DFT results

Measurements on Au2Mn (I4/mmm) find a saturation moment per atom of 1.16 μB (in a saturating field, field-induced ferromagnetic state, above 20 kOe). We ran PBE on Au2Mn [I4/mmm, #139] and found that its magnetic moment is 1.35 μB per atom.
Experimentally, unstrained O3SrTi (perovskite, cubic, Pm-3m) has a density of 5.116 g/cm³ (298 K, X-ray). We ran PBE on cubic O3SrTi (+0.8% biaxial strain in the (001) plane) and found that its volumetric mass density is 4.922 g/cm^3, its average nearest-neighbour interatomic distance is 2.137 Å, its minimum first-shell distance around Ti is 1.961 Å, its longest Ti bond length in the first coordination shell is 1.986 Å and its (001) out-of-plane strain is -0.487 %.
When hcp Ag [P63/mmc] is calculated with PBE, the min. optical phonon freq. at Γ (imag. as negative) is 65.30 cm⁻¹.
When AsNaSeTe [R3m, #160] is calculated with r2SCAN (remark: doubtful: it includes the strain energy of another functional's geometry), the enthalpy of formation is -0.49 eV per atom.
When ordered Hf0.25Zr0.25Ti0.5O2 [C222, #21] (-1.5% biaxial strain in the (001) plane) is calculated with PET-OMat-S (machine-learned potential), the volume per atom is 12.9 Å³ per atom.
When F2Hg [P42/mnm, #136] is calculated with PBEsol (remark: doubtful), the total (electronic + ionic) dielectric constant is 7.1.
We ran HSE06 on HfO4Sn [P-4m2, #115] and found that its computed VBM–CBM gap is 3.12 eV.
When CrN2Ta [P4/mmm, #123] (no spin) is calculated with PBE, the cell parameter a is 3.033 Å, the unit-cell parameter c is 4.238 Å, the volumetric mass density is 11.12 g/cm^3 and the average nearest-neighbour interatomic distance is 2.119 Å.
We ran PBEsol on ordered InAs0.75Sb0.25 [Pmm2, #25] and found that its enthalpy of formation is -0.15 eV per atom.
We ran PBE on ordered SnS0.5SeTe0.5 [P3m1, #156] (remark: doubtful: it includes the strain energy of another functional's geometry) and found that its enthalpy of formation is -0.07 eV per atom.
We ran r2SCAN on Sn5Ge4Si [Cm] (+2% uniaxial strain along [010]) and found that its DOS near E_F (about ±0.2 eV) is 0.041 states/eV per atom, its strain energy is 2.995 meV per atom and its σ_uniaxial (tensile > 0) is 1.738 GPa.
Experiment gives Al2Pt (Fm-3m) a volume of 17.20 Å³/atom (diffraction). When Al2Pt [P4/mmm, #123] is calculated with MACE-MPA-0 (machine-learned potential) (remark: doubtful: it relaxed to a cell whose proportions differ from the given one's by over 8%), the volume per atom is 17.6 Å³ per atom.
We ran PBEsol on O3-type CrNaS2 and found that its arithmetic mean of the Voigt and Reuss shear moduli is 39.05 GPa, its VRH Young's modulus is 97.62 GPa, its C11 is 139.8 GPa, its C12 is 37.24 GPa, its C13 is 36.68 GPa and its C33 is 94.71 GPa.
In the lab, Cr2O4Zn (Fd-3m) shows a volume of 10.32 Å³/atom (298 K, diffraction). When Cr2O4Zn [I41/amd, #141] is calculated with rigid-ion Morse (force field) (remark: doubtful), the volume per atom is 10.4 Å³ per atom.
In the lab, unstrained Se (P3221) shows a volume of 27.10 Å³/atom (diffraction). We ran r2SCAN+D3(BJ) on trigonal Se [P3221, #154] (+2% biaxial strain in the (0001) plane) and found that its volume per atom is 27.4 Å³ per atom.
We ran PBE on AsNbSe8Tl6 [P-43m, #215] (-2% biaxial strain in the (001) plane) and found that its volumetric mass density is 6.680 g/cm^3, its average nearest-neighbour interatomic distance is 2.716 Å, its minimum first-shell distance around Se is 2.374 Å, its longest Se bond length in the first coordination shell is 2.418 Å and its (001) out-of-plane strain is 1.231 %.